Calculated properties

In the lab, SiC (P3m1) at ambient pressure shows a volume of 10.34 Å³/atom (diffraction). Calculations on 10H-SiC in P3m1 (at 8 GPa) with GFN1-xTB (tight binding) yield a volume of 11 Å³ per atom.